DFT results

Calculations on WAlO4 (space group C2/m) (+1% biaxial strain in the (001) plane) with PET-OMAD-S+D3(BJ) (machine-learned potential) yield a volume of 10 Å³ per atom. Experiment gives unstrained WAlO4 (C2/m) a volume of 9.78 Å³/atom (diffraction).